## Mg₄SnSiO₈ (P2/m), at 12 GPa
SevenNet-0 (machine-learned potential) results
volume: 9 Å³/atom

## ordered GeS₀.₂₅Se₀.₇₅ (Pm), -0.5% uniaxial strain parallel to [010]
rev-vdW-DF2 results
remark: doubtful
hole mass (harmonic mean over directions): 0.492 m_e

## strontium tin oxide (SrSnO₂) (P4mm)
rev-vdW-DF2 results
volume: 17 Å³/atom

## SnSiGe2 (P3m1), -1.2% uniaxial strain along [11-20]
PBE results
remark: without LO-TO splitting
top optical phonon: 363 cm-1

## molybdenum cobalt silicide (MoCoSi) (F4̄3m), lattice fixed to that of HfCoSi
LDA results
net moment: 0.2 μB/atom

## HgIn (R-3m), -2.4% biaxial strain in the (0001) plane
r2SCAN results
remark: doubtful: the k-mesh, or the interpolation on it, may be too coarse
strain normal to the (0001) plane: 1.882 %

## cubic KTaO₃
PBEsol results
remark: doubtful
lowest optical phonon at the zone centre (negative if imaginary): 49.68 cm⁻¹

## WTeO₆ (P4/mmm)
PET-OMat-S (machine-learned potential) results
elastic constant C44: 76.52 GPa

## Fe-Ni compound Fe₃Ni₂ (Fmmm)
PBEsol results
density of states within about 0.2 eV of the Fermi level: 0.994 states/eV per atom
spin polarisation near the Fermi level: -18.03 %
largest spin moment on one atom: 2.414 μB
experiment: Fe0.6Ni0.4 (alloy, Fm-3m): ordered moment 2.44 μB (polycrystal, for Fe, 298 K, disordered, neutron scattering)

## Li-Au-Bi compound Li₂AuBi (F4̄3m)
PET-OMat-S (machine-learned potential) results
volume: 20 Å³/atom
experiment: volume 18.38 Å³/atom (diffraction)

## tin hafnium oxide (SnHfO₄) (Cmmm)
HSE06 results
calculated band gap: 4.1 eV

## Re-Mn-Pt compound ReMn₅Pt₂ (P4/mmm)
SevenNet-l3i5 (machine-learned potential) results
remark: doubtful: it relaxed to a cell whose proportions differ from the given one's by over 8%
lowest optical phonon at the zone centre (negative if imaginary): -112.9 cm⁻¹

## niobium molybdenum nitride (NbMoN₂) (P3m1), +2.25% shear, axes [11̄00] and [0001]
revTPSS results
density of states within about 0.2 eV of the Fermi level: 0.322 states/eV per atom

## GaAlN2 (Pmn21)
r2SCAN results
volume: 11 Å³/atom

## NbPtSe2Te2 (P2/m)
PBE results
lattice constant b: 3.705 Å
lattice constant c: 6.586 Å
density: 7.251 g/cm³
mean distance to the nearest neighbour: 2.624 Å
β of the conventional cell: 92.09 °

## ZrSi₂N₄ (Pm)
PBE results
energy of formation: -1.0 eV/atom